Calculated properties

crystal	space group	system	functional	remark	result	measured
protonolysis reaction SiF(OCH3)3(g) + HF(g) → SiF2(OCH3)2(g) + CH3OH(g)	-	-	transition-state theory with Eckart tunneling on CCSD(T)//ωB97X-D3(BJ)	the same calculation in ωB97M-V missed its lab check on rates	log10 of the high-pressure-limit rate constant (cm³ molecule⁻¹ s⁻¹) at 100 °C -22.3; log10 of the high-pressure-limit rate constant (cm³ molecule⁻¹ s⁻¹) at 200 °C -20.4; log10 of the high-pressure-limit rate constant (cm³ molecule⁻¹ s⁻¹) at 300 °C -19.1; log10 of the high-pressure-limit rate constant (cm³ molecule⁻¹ s⁻¹) at 400 °C -18.2	-
α-cristobalite SiO2(101) with 4.9 single silanols per nm²	-	those unreacted O-H bonds that were held in place (4 per cell) around the step O-H* + SiMe3(NC4H8) → O-SiMe2(NC4H8)* + CH4, 1.6 nm² cell	finite-field PBEsol	not checked against measurements; each bond is taken as a local mode	summed IR stretch intensity (before the step, E ⊥ surface) 24 km/mol	-
gaseous Hf(OH)3I	-	-	ωB97X-D3(BJ)	-	dipole moment μ 3.84 D	-
free-standing 2H-MoTe2 monolayer with an adsorbed I atom	-	-	HSE06 hybrid DFT	such sites, shapes and spins missed their lab check	total spin moment, charge state +1 0.0 μ_B; distance from I to the nearest Te atom, charge state q = +1 2.73 angstrom; height of iodine above the surface atomic plane of the 2D layer (charge state +1) 2.43 angstrom; Bader charge on I (q = +1) -0.17 e; total spin moment, charge state 0 1 μ_B; distance from I to the nearest Te atom, charge state q = 0 3.08 angstrom	-
cubic platinum dialuminide	Fm-3m	-	optB86b-vdW on r2SCAN geometries	-	formation enthalpy -0.9 eV/atom	formation enthalpy = -252 kJ/mol (quoted from the de Boer and Pretorius compilations)
4H-silicon carbide	P6_3mc	defect pair of sulfur replacing carbon and the fluorine interstitial (S_C–F_i), 4H polytype, charge 0, spin 1/2, on the hexagonal site of C, about Cs symmetry, nucleus: C with 4 Si at 1.84 to 1.88 Å, 1.84 Å from the atom with the most spin	HSE06 hybrid DFT	probably depends on the cell's size	isotropic ¹³C hyperfine coupling constant 48.9 MHz; axial component b of the carbon-13 hyperfine tensor (A∥ = a + 2b) 0.63 MHz; N↑ − N↓ in the atom's Voronoi cell 0.027 electrons; site-projected net spin of s character (PAW sphere) 0.006 electrons	-
gas-phase ligand exchange between HfH3I and AlH3 to form HfH4 and AlH2I	-	-	PBE0-D3(BJ)//ωB97X-D3(BJ)	not checked against measurements	H(products) − H(reactants) at 298 K 51.0 kJ/mol	-
elementary step CH3CH(CH3)OH* → CH3CH(CH3)O* + H* on PF3-covered Mo(110) with 3.6 preadsorbed PF3 per nm²	-	A = 1.12 nm²	rev-vdW-DF2	this method missed its lab check on clean surfaces' barriers; any barrier to entering the layer is left out	TS energy vs. gas-phase reactant -0.95 eV	-